| Crystal | Space group | System | Theory | Remark | Result | experimental value |
|---|---|---|---|---|---|---|
| hexagonal Al5InCaBa4 | P-6m2 | neutral Ba vacancy (V(Ba)) (14-fold site), 44 atoms per supercell, pure elements as reference | DFT-PBEsol | - | ΔEf 1.87 eV | - |
| orthorhombic Al2AuPd | Pmn2_1 | - | BEEF-vdW | doubtful: the cell and its end members may not have kept one structure | enthalpy of mixing ΔH_mix from the Pnma end members AuAl and PdAl -29.61 meV atom⁻¹ | - |
| 3C-SiC | F-43m | - | CAM-B3LYP | - | calculated widest DOS gap near the Fermi level EF 5.417 eV; calculated electronic gap between occupied and empty levels 5.417 eV | band gap = 2.3 eV |
| double perovskite AlSr2SbO6 | - | neutral Sb vacancy (V(Sb)), 40 atoms per supercell, pure elements as reference | DFT-PBEsol | - | ΔEf 12.20 eV | - |
| GaSiGe2C3N | Pm | - | DFT-PBEsol | - | average electron effective mass 0.36 m0 | - |
| B2 CoSi | - | substitutional Zn impurity at the Co site (Zn(Co)), 1/16 substitution | MS-B86bl | - | mean density of states in a window of roughly ±0.4 eV centred on EF 0.549 states/eV per atom; near-EF spin polarization -57.86 %; M_tot per cell 11.79 μ_B; maximum atom-resolved spin moment 0.862 μ_B | - |
| hexagonal AlSr (10-10) | P6_3/mmc | 11.6 Å thick | PET-MAD-S 1.6 (machine-learned potential) | - | specific surface energy 0.88 J/m² | - |
| hexagonal Bi2Sn3PdSr3 (10-10) | P-62m | 7.1 Å thick | WC | - | mean density of states in a window of roughly ±0.2 eV centred on EF 0.254 states/eV per atom | - |
| rhombohedral GaInSc2O6 | R-3 | - | MACE-MPA-0+D3(BJ) (machine-learned potential) | - | elastic-constant Debye temperature TD 525.1 K | - |
| pyrite-type SnO2 | Pa-3 | Mo substituting for Sn, 25% Mo | DFT (r2SCAN) | doubtful | maximum atom-resolved spin moment 1.309 μ_B | - |
| monoclinic Al7Ag2La2Sr | C2/m | neutral La vacancy (V(La)), cell size N_atoms = 36 | hybrid DFT (HSE06) | - | mean density of states in a window of roughly ±0.4 eV centred on EF 0.361 states/eV per atom | - |
| monoclinic AgYCaSrSe4 | P2/m | - | DFT (r2SCAN) | - | S-wave velocity of the polycrystalline material 2.326 km/s; elastic-constant Debye temperature TD 259.6 K | - |